Q: What does HSE06@PBE give for montroydite (HgO)?
A: The calculated Eg is 2.17 eV.
In experiments on HgO (Pnma), the band gap is 2.21 eV (300 K).

Task: estimate the DFT (LDA) result for ordered YSc₀.₅In₀.₅N₂ in #166.
Answer: calculated Eg 0.72 eV

Q: What does PBE0@PBE give for B1 RbBr (+1.5% biaxial strain in the (110) plane)?
A: The calculated Eg is 6.00 eV.
In the lab, unstrained RbBr (Fm-3m) shows an optical gap of 6.6 eV (lowest absorption peak).

Q: What does DFT (PBE) give for O3-type NaCrS₂ in #166?
A: The calculated Eg is 1.10 eV.

Q: What does DFT (PBEsol) give for half-Heusler ScPdSb in #216?
A: The calculated Eg is 0.29 eV.
As measured, it has a band gap of 0.23 eV.

Task: estimate the HSE06@PBE result for ordered Mg₀.₅Zn₀.₅Te in #156 (+4.5% biaxial strain in the (11-20) plane, other dimensions held).
Answer: calculated Eg 1.72 eV

Q: What does DFT (PBE) give for Sn in P63/mmc (+1.6% biaxial strain in the (11-20) plane)?
A: The calculated Eg is 0.00 eV.
As measured, unstrained Sn (Fd-3m) has a band gap of 0 eV (at an unstated temperature).

Task: estimate the GW (G0W0@PBE) result for MgGeN₂ in #156 (at 2 GPa).
Answer: calculated Eg 1.42 eV
When MgGeN2 (Pna21) is measured, the band gap is 4.28 eV (film, optical transmittance).